DFT results

Formula & Space group & Case & experimental value & Functional & Remark & Result \\
\hline
ordered PbSi0.25Ge0.75 & P3m1, No. 156 & biaxially strained by -2.25% in the (10-10) plane & - & DFT-r2SCAN & - & lattice constant c 14.32 Å; mass per unit volume 7.339 g cm⁻³; mean NN distance 2.626 Å; distance from germanium to the closest atom in its first coordination shell 2.401 Å; largest Ge–ligand distance in the first coordination shell 2.724 Å; relative change in the (10-10) interplanar spacing 1.498 % \\
HgSbS3 & Cmc2_1, No. 36 & - & - & r2SCAN+D3(BJ) & without LO-TO splitting & highest Γ-point phonon frequency 333 cm⁻¹ \\
ZnLiKTe2 & I-4m2, No. 119 & - & - & SOGGA & - & static dielectric constant κ 12.2 \\
Cd2CaCs2Se4 & C2/m, No. 12 & - & - & DFT-PBEsol & - & formation energy from the elements -1.16 eV atom⁻¹ \\
SnCoCdSe4 & I-4, No. 82 & - & - & MACE-MPA-0 (machine-learned potential) & not the ground state; without LO-TO splitting & highest Γ-point phonon frequency 206 cm⁻¹ \\
diyttrium carbide electride & R-3m, No. 166 & - & a = 3.616, c = 17.965 Å & DFT-r2SCAN & - & unit-cell edge length a 3.620 Å; lattice constant c 18.36 Å; mass per unit volume 4.537 g cm⁻³; mean NN distance 2.487 Å \\
CaLi2Si & F-43m, No. 216 & - & - & DFT-r2SCAN & - & formation energy from the elements -0.30 eV atom⁻¹ \\
Rb3SbSe4 & I-43m, No. 217 & - & - & PET-OMAD-S (machine-learned potential) & - & formation energy from the elements -0.82 eV atom⁻¹ \\
BaPdGa & P-6m2 & - & - & DFT-r2SCAN & without LO-TO splitting & highest Γ-point phonon frequency 179 cm⁻¹ \\
wurtzite zinc(II) sulfide & - & - & band gap 3.91 eV (2H, 2 K, gap at Gamma) & DFT-HSE06 & - & computed band gap 3.46 eV \\
Cu2Au2YSr & P-3m1, No. 164 & - & - & DFT-PBEsol & - & formation energy from the elements -0.49 eV atom⁻¹ \\
ordered CuGa0.5Al0.5O2 & P-3m1, No. 164 & at a pressure of 4 GPa & - & PET-OMAD-S (machine-learned potential) & - & average volume per atom 10.2 Å^3/atom \\
RuVTiC & P-3m1, No. 164 & - & - & DFT-HSE06 & doubtful: it includes the strain energy of another functional's geometry & formation energy from the elements -0.59 eV atom⁻¹ \\
M'-YTaO4 & P2/c & - & - & DFT-HSE06 & - & mean Ta–neighbor distance (6 nearest neighbors) 2.011 Å \\
BaMgCu2P2 & P-3m1 & - & - & PET-MAD-S 1.6 (machine-learned potential) & - & G_Hill 37.44 GPa; Young's modulus (Voigt–Reuss–Hill average) 96.34 GPa; elastic stiffness coefficient c11 152.9 GPa; elastic stiffness coefficient c12 38.56 GPa; elastic stiffness coefficient c13 53.32 GPa; elastic stiffness coefficient c33 93.31 GPa \\
Zn5S2Se2Te & R3m & - & - & SG4 & - & softest optical mode frequency at q = 0 (negative if unstable) 31.15 cm⁻¹ \\
ordered Sc0.5Al0.5N & C2/m, No. 12 & - & - & DFT-PBEsol & - & average volume per atom 9.8 Å^3/atom \\
SnPtS3Se & Cm & - & - & DSH & - & computed minimum direct energy gap 1.949 eV \\
GaAg2Rh & P4/mmm, No. 123 & - & - & DFT-PBEsol & - & elastic stiffness coefficient c13 114.5 GPa; elastic stiffness coefficient c33 214.5 GPa; elastic stiffness coefficient c44 70.93 GPa; unscreened plasma energy averaged over polarisation directions 4.639 eV; ω_p (basal plane) 5.283 eV; Drude plasma energy ħω_p along the c axis 2.958 eV \\
AuRhHf4 & P4/mmm, No. 123 & - & - & PET-MAD-S 1.6 (machine-learned potential) & - & softest optical mode frequency at q = 0 (negative if unstable) 59.52 cm⁻¹ \\
Ti2NAs & P63/mmc & - & - & PET-OMat-S (machine-learned potential) & without LO-TO splitting & highest Γ-point phonon frequency 511 cm⁻¹ \\
Be2FrBO3F2 & R32, No. 155 & - & - & DFT-PBEsol & - & static dielectric constant κ 5.5 \\
RhTi2Si2 & P4/mbm, No. 127 & - & - & DFT-PBEsol & - & bulk modulus K 183 GPa \\
Zr2HfLi3Se6 & P-31m, No. 162 & - & - & PET-OMAD-S (machine-learned potential) & - & formation energy from the elements -1.38 eV atom⁻¹ \\